DFT results

- Y3TaO7 [C222_1], -2% strain applied along the [010] axis: CHGNet 0.3.0 (machine-learned potential) energy relative to the unstrained structure 3.126 meV per atom, σ_uniaxial (tensile > 0) -3.627 GPa
- Li2Ga2SiGe3O12 [P1]: PBE electron effective mass m* 0.37 m_0
- InGaAlN3 [P3m1]: PBEsol (remark: doubtful) one-third of the trace of the high-frequency dielectric tensor 6.671, static refractive index n(0) averaged over directions 2.583
- Ta2O5 [Cmmm], -2% biaxial strain parallel to (100): HSE06@PBE theoretical smallest valence-to-conduction band gap at the same k-point 4.569 eV [measured: unstrained Ta2O5 (Amm2): band gap 4.0 eV (powder, diffuse reflectance)]
- YGaPSb [Pmm2]: PBEsol theoretical bandgap 0.00 eV
- ordered Hf0.25Zr0.75Se2 [Cmmm]: PBEsol volume per atom 22.5 Å3/atom
- GdZnTl [P6_3/mmc], +0.8% biaxial strain parallel to (0001): PBEsol volume per atom 22.7 Å3/atom
- Cs2SnI6 [Fm-3m], +0.5% biaxial strain in the (110) plane: MACE-MPA-0 (machine-learned potential) (remark: without LO-TO splitting) highest optical phonon frequency at Γ 148 cm-1